Simulation summary

Pb3SnSe3Te in Amm2 by DFT-HSE06 → calculated band gap 0.2 eV
C₉H₉ClO₃ in P2₁, monoclinic, at 1.5 GPa by DFT-r2SCAN (remark: doubtful: the k-points may have missed a band edge, or a crossing of bands) → mean electron mass 5.85 electron masses
SrIrIn in Pnma by DFT-HSE06 → density of states within about 0.4 eV of the Fermi level 0.385 states/eV per atom
CuBaSi in P6₃/mmc, hexagonal by rMS-RPBEl → density of states within about 0.2 eV of the Fermi level 0.648 states/eV per atom
Sr2CoN2O8 in C2/m, at 8 GPa by DFT-r2SCAN (remark: doubtful: the cells may be in different spin or electronic states, so their differences needn't come from the stated change) → lattice constant a 11.09 Å, lattice constant b 4.703 Å, lattice constant c 6.096 Å, density 4.202 g/cm³, mean distance to the nearest neighbour 1.573 Å, shortest distance from O to its first shell of neighbours 1.308 Å
Cu₄Mg₄LaCa in P-1, triclinic by DFT-HSE06 → calculated band gap 0.0 eV
CaB₆ in Pm-3m, cubic by DFT-r2SCAN → bulk modulus 155 GPa [measured: bulk modulus = 170 GPa (powder, synchrotron XRD in a diamond anvil cell at room temperature)]
In₂Mn in P4/mmm, tetragonal by optPBE-vdW → longitudinal speed of sound in a polycrystal 3.823 km/s, transverse speed of sound in a polycrystal 2.230 km/s, elastic Debye temperature 263.6 K
Al₂Mn₅C₃ in R-3m, rhombohedral by PET-OMat-S (machine-learned potential) → shear modulus (Hill average) 91.42 GPa, Young's modulus (Hill average) 231.4 GPa, elastic constant C11 297.1 GPa, elastic constant C12 114.7 GPa, elastic constant C13 94.62 GPa, elastic constant C33 279.4 GPa
KGeVCl₆ in C2, monoclinic, parallel spins by SCAN0 → net moment 0.2 μB per atom
Co₇Ti₂ in Fmmm, orthorhombic by DFT-r2SCAN (remark: doubtful) → energy of formation -0.2 eV per atom
C2H12F6N6Ti in C2/m, at 4 GPa by r²SCAN+D3(BJ) (remark: doubtful: two programs disagree under rVV10) → lattice constant a 12.35 Å, lattice constant b 7.375 Å, shortest distance from F to its first shell of neighbours 1.742 Å
Co₈MoWNb₂ in P3m1, trigonal by DFT (LDA) → density of states within about 0.4 eV of the Fermi level 1.534 states/eV per atom
AlCo₂Si in Fm-3m, cubic, collinear AFM, moments changing sign from one (110) plane to the next by HSEsol → density of states within about 0.4 eV of the Fermi level 0.323 states/eV per atom, largest spin moment on one atom 0.485 μB, energy relative to the ferromagnetic start 208.4 meV per Co atom
Bi₄SeSTe₄ in Pm, monoclinic by HSE06+D3 → mean distance from the Bi site to its first shell of neighbours 3.053 Å
IrSc₃O in R-3c, rhombohedral by SevenNet-0 (machine-learned potential) → elastic constant C44 70.72 GPa, Poisson's ratio (Hill average) 0.259, longitudinal speed of sound in a polycrystal 4.952 km/s, transverse speed of sound in a polycrystal 2.823 km/s, elastic Debye temperature 375.2 K
Al₂Mo₅Ti in P-4m2, tetragonal by DFT-PBEsol → lowest optical phonon at the zone centre (negative if imaginary) 152.0 cm⁻¹
α-NiMoO4 in C2/m, +2.4% biaxial strain in the (001) plane by DFT-HSE06 → net moment 0.3 μB per atom
YOs2GeP in I4mm by DFT-HSE06 → calculated band gap 0.0 eV
NbHfCSi in R3m, rhombohedral by DFT-r2SCAN → density 8.742 g/cm³, mean distance to the nearest neighbour 2.350 Å, lattice constant a 3.231 Å, lattice constant c 19.64 Å, mean distance from the Nb site to its 3 nearest neighbours 2.223 Å
Sb2InSe4Cl in C2/m by PET-OMat-S (machine-learned potential) (remark: doubtful: it relaxed to a cell whose proportions differ from the given one's by over 8%; without LO-TO splitting) → top optical phonon 200 cm⁻¹
Cr₅RbS₈ in C2/m, monoclinic, +0.5% (001) biaxial strain by AM05 → largest spin moment on one atom 3.075 μB
Zn₂Pt₃V in P4/mmm, tetragonal, -0.8% (001) biaxial strain by OFR2 → density of states within about 0.2 eV of the Fermi level 0.514 states/eV per atom
ZnRu₃Ta₈ in P4/mmm, tetragonal, at 12 GPa by r²SCAN+SOC → calculated band gap 0.0 eV